{"formula": "ordered Mg₀.₇₅Zn₀.₂₅O", "sg": "Cmmm, #65", "xc": "PET-OMAD-S (machine-learned potential)", "cell volume per atom [A^3/atom]": 9}
{"formula": "ordered Ba₀.₅Ca₀.₅ZrO₃", "sg": "P4/mmm, #123", "case": "under 2.5 GPa", "xc": "PBE", "cell volume per atom [A^3/atom]": 14}
{"formula": "Hg-Pb-Sn compound HgPb₂Sn", "sg": "Cm, #8", "case": "under 1.5 GPa", "xc": "PBEsol", "cell volume per atom [A^3/atom]": 27}
{"formula": "MnS", "sg": "Cmc21", "xc": "PBEsol", "cell volume per atom [A^3/atom]": 19, "lab value": "MnS (F-43m): volume = 21.95 Å³/atom (diffraction)"}
{"formula": "WPtSi (tungsten platinum silicide)", "sg": "Pnma, #62", "xc": "PBE", "cell volume per atom [A^3/atom]": 15}
{"formula": "As₂Os₂O₇", "sg": "Fd3̄m, #227", "xc": "SevenNet-0 (machine-learned potential)", "cell volume per atom [A^3/atom]": 12}
{"formula": "Fe-Co-Pd compound Fe₆CoPd₅", "sg": "P4/mmm, #123", "xc": "EAM (force field)", "cell volume per atom [A^3/atom]": 13}
{"formula": "In₃P₂As", "sg": "Imm2, #44", "xc": "PET-MAD-S 1.6 (machine-learned potential)", "cell volume per atom [A^3/atom]": 27}
{"formula": "La₂PtAgGe₂ (lanthanum platinum silver germanide)", "sg": "P6̄m2, #187", "xc": "PBE", "cell volume per atom [A^3/atom]": 24}
{"formula": "PbGe₇ (lead germanide)", "sg": "P3m1, #156", "case": "under 3 GPa", "xc": "PBEsol", "cell volume per atom [A^3/atom]": 24}
{"formula": "MgCo₆As₃P", "sg": "P6̄m2, #187", "xc": "PBE", "cell volume per atom [A^3/atom]": 13}
{"formula": "InGa₂P₃ (indium gallium phosphide)", "sg": "Imm2, #44", "case": "under biaxial strain of -1% in the (001) plane", "xc": "PET-MAD-S 1.6 (machine-learned potential)", "cell volume per atom [A^3/atom]": 22}
{"formula": "BaAlGe", "sg": "P-6m2", "case": "+2.25% biaxial strain in the (0001) plane", "xc": "PBE+D3(BJ)", "cell volume per atom [A^3/atom]": 29}
{"formula": "Mn₆SnO₈ (manganese tin oxide)", "sg": "Immm, #71", "xc": "PBE+U", "cell volume per atom [A^3/atom]": 15}
{"formula": "Mg₅HgSTe₂Se₃", "sg": "Cm, #8", "case": "under biaxial strain of +1.2% in the (100) plane", "xc": "PET-MAD-S 1.6 (machine-learned potential)", "cell volume per atom [A^3/atom]": 29}
{"formula": "ZnCdIn4Se8", "sg": "C2", "case": "+1% uniaxial strain along [001]", "xc": "r2SCAN", "cell volume per atom [A^3/atom]": 29}
{"formula": "vacancy-ordered double perovskite potassium hexabromostannate(IV)", "sg": "Fm3̄m, #225", "case": "under biaxial strain of +1.6% in the (001) plane", "xc": "PBEsol", "cell volume per atom [A^3/atom]": 33}
{"formula": "NbZrC2", "sg": "P4/nmm", "xc": "SevenNet-l3i5 (machine-learned potential)", "cell volume per atom [A^3/atom]": 12}
{"formula": "hafnium germanate", "sg": "I4̄m2, #119", "case": "under 6 GPa", "xc": "SevenNet-0+D3(BJ) (machine-learned potential)", "cell volume per atom [A^3/atom]": 12, "lab value": "HfGeO4 (I41/a) at ambient pressure: volume = 10.34 Å³/atom (diffraction)"}
{"formula": "CaCuOSe", "sg": "Pmmm, #47", "xc": "LDA", "cell volume per atom [A^3/atom]": 17}
{"formula": "Ag2CuSn", "sg": "Pmn21", "case": "at 5 GPa", "xc": "PBEsol", "cell volume per atom [A^3/atom]": 16}
{"formula": "HoP", "sg": "Fm-3m", "xc": "PBEsol", "remark": "not the ground state", "cell volume per atom [A^3/atom]": 21, "lab value": "volume = 22.26 Å³/atom (diffraction)"}
{"formula": "double perovskite Ba₂CoMoO₆", "case": "under 4.5 GPa", "xc": "PBE", "cell volume per atom [A^3/atom]": 13, "lab value": "Ba2CoMoO6 (Fm-3m) at ambient pressure: volume = 13.22 Å³/atom (diffraction)"}
{"formula": "2H-WSSe", "sg": "P63mc", "xc": "PBE+D3(BJ)", "cell volume per atom [A^3/atom]": 19}